First-principles data

Formula  Space group  Case  Functional  Volume [Å^3/atom]  experimental value
ScSnTe  P4/nmm  at 4 GPa  DFT (LDA)  22.3  -
ScHfN  P-6m2  -  MS1  15.4  -
ZrPt2Ge3  Pm  -  DFT-HSE06  19.0  -
VMo2B2  P4/mbm  -  SCAN  10.8  -
zinc-blende cuprous bromide  -  at 1 GPa  AM05  21.6  CuBr (F-43m) at ambient pressure: volume = 23.09 Å³/atom (diffraction)
In2AlN3  P3m1  -2% biaxial strain in the (0001) plane  DFT-PBEsol  13.4  -
aluminium sulphide (Al2S3)  R-3c  at 4 GPa  DFT-HSE06  16.5  -
ZrPd2P2  P-3m1  -  DFT-PBEsol  16.1  -
digallium pentatelluride (Ga2Te5)  I4/m  -  DFT-PBEsol  29.9  -
Ag2PbSnS2Se2  C2  -  DFT-PBEsol  24.7  -
AgBi3O6  P2/m  -  MS-B86bl  15.7  -
K2ZnPbO4  P2/m  -  HISS+SOC  13.9  -
CdHg2ZnS3Se  Pm  -  Stillinger-Weber (force field)  24.4  -
HfTa2N  P4/nmm  -  DFT-PBEsol  14.8  -
rubidium hexachloroplumbate(IV) (Rb2PbCl6)  Fm-3m  -  DFT-r2SCAN  30.3  volume = 29.63 Å³/atom (diffraction)
Ti4Ga3Si5  Cm  -  PET-OMat-S (machine-learned potential)  15.1  -
SrMg3O4  Pm-3m  -  OFR2  11.8  -
TiSnSe4  C2/m  +2.4% biaxial strain in the (100) plane  DFT (LDA)  23.0  -
Ti5W3  P4/mmm  -  DFT-PBEsol  15.9  -
TiSnTaS6  P3m1  -  r²SCAN+rVV10  20.6  -
ZrGeO4  I41/a  -0.8% biaxial strain in the (100) plane  DFT-r2SCAN  10.4  unstrained ZrGeO4 (I41/a): volume = 10.41 Å³/atom (diffraction)
Cs2RbWF6  Fm-3m  -  r²SCAN-L  20.6  -
TiTaRuAl  Pmmm  -  DFT-PBEsol  15.2  -
InGa3NSb3  P3m1  -  DFT-PBEsol  25.5  -